crystal	space group	case	theory	remark	result	lab value
monoclinic AgIn3Mn3PdRh4	P2_1, monoclinic	(0 0 1)-oriented surface	r2SCAN meta-GGA	-	work function 4.56 eV	-
rhombohedral In4Mg3	R-3, rhombohedral	(14-50)-oriented surface	r²SCAN+rVV10	-	work function 3.88 eV	-
cubic Al4CeCu3O12	Im-3, cubic	(1 1 0)-oriented surface, slab: large	r2SCAN meta-GGA	-	adsorption energy of O by r2SCAN 2.54 eV; adsorption energy of OOH by r2SCAN 3.07 eV; adsorption energy of O less that of OOH by r2SCAN -0.53 eV	-
cubic VW	Pm-3m, cubic	(1 1 0)-oriented surface	r2SCAN meta-GGA	-	surface energy 3.14 J/m2	-
orthorhombic ordered Ga0.8Al0.2N	Cmc2_1, orthorhombic	-	r²SCAN+rVV10	-	calculated band gap 2.84 eV	Ga0.8Al0.2N (alloy, P63mc): optical gap = 3.88 eV (film, 298 K, n-type, on sapphire, transmission cut-off near 320 nm, optical transmission)
tetragonal Al3Be2Li3Mg2S10	I-42d, tetragonal	-	r2SCAN meta-GGA	-	volume 19.1 Å³/atom	-
perovskite lanthanum rhodium oxide	-	-	r2SCAN meta-GGA	-	density 7.68 g/cm³; cohesive energy 5.96 eV/atom	density = 7.866 g/cm³ (perovskite, from unit-cell volume)
orthorhombic NdO3Rh	Pnma, orthorhombic	-	r²SCAN+rVV10	4f moments left out	net magnetic moment 0.00 μB/atom	-
RbSrCl3	Pnma	-	an estimate of Eu²⁺'s light (r²SCAN+U ΔSCF and a learned potential's force constants)	-	estimated Stokes shift of Eu²⁺ 0.16 eV; estimated width of Eu²⁺'s emission band at 300 K 156 meV	-
rhombohedral silver chromium diselenide (AgCrSe2)	R3m, rhombohedral	-	r2SCAN meta-GGA	the magnetic order is undecided	largest atomic moment 2.93 μB; magnetisation 0.41 T; lead of parallel spins over the best other order -2 meV per magnetic atom	ordered moment = 2.55 μB (for Cr, powder neutron diffraction), saturation moment per atom = 0.7 μB (hexagonal delafossite-type, polar R3m, single crystal, in a saturating field, pulsed-field magnetization)
triclinic CrMo7O48Ta16	P1, triclinic	-	r²SCAN+U	-	formation energy -2.74 eV/atom	-
orthorhombic Ag7Po6	Pmm2, orthorhombic	-	r2SCAN meta-GGA	-	volume 28.0 Å³/atom	-
monoclinic C4Ca3Ir	C2/m, monoclinic	non-spin-polarized	r²SCAN+rVV10	-	volume 16.0 Å³/atom	-
CaLaTaO4F2	P-1	-	HSEsol	-	calculated band gap 5.93 eV	-
monoclinic CuF32Pa4Tl11	Cm, monoclinic	-	PBE0	-	calculated band gap 3.96 eV	-
rhombohedral CsNdTe2	R-3m, rhombohedral	-	the study of doping limits (r²SCAN, against HSE06's band edges)	-	p-type doping limit above the valence-band top -0.39 eV; n-type doping limit below the conduction-band bottom -0.89 eV	-
trigonal C3CaO6Ti6	P-31m, trigonal	(0001)-oriented surface	r2SCAN meta-GGA	-	work function 1.05 eV	-
tetragonal Nb3Ni8Pd	I4/mmm, tetragonal	-	r2SCAN meta-GGA	-	net magnetic moment 0.00 μB/atom	-
orthorhombic AgCdMgSe4Tl	P222_1, orthorhombic	-	r2SCAN meta-GGA	-	bulk modulus 48 GPa	-
Ba3NSe	Cmcm	-	r2SCAN meta-GGA	-	net magnetic moment 0.00 μB/atom	-
orthorhombic CoNbSi	Pnma, orthorhombic	(1 0 1)-oriented surface, non-spin-polarized	r2SCAN meta-GGA	-	surface energy 2.84 J/m2	-
AgTi3Se6	P31m	no spin	r2SCAN meta-GGA	-	formation energy -1.12 eV/atom	-
La2BiN	P4/nmm	(100) surface	PET-MAD, on structures that it relaxed and DFT didn't	on (100), with the saddle 0.39 eV below the gas	barrier to splitting gaseous NH3 by a learned potential, which relaxed the structures 0.00 eV	-
LiFeO2	P63mc	-	HSE06 hybrid DFT	-	formation energy -1.88 eV/atom	LiFeO2 (cubic, Fm-3m): formation enthalpy = -769 kJ/mol (298 K)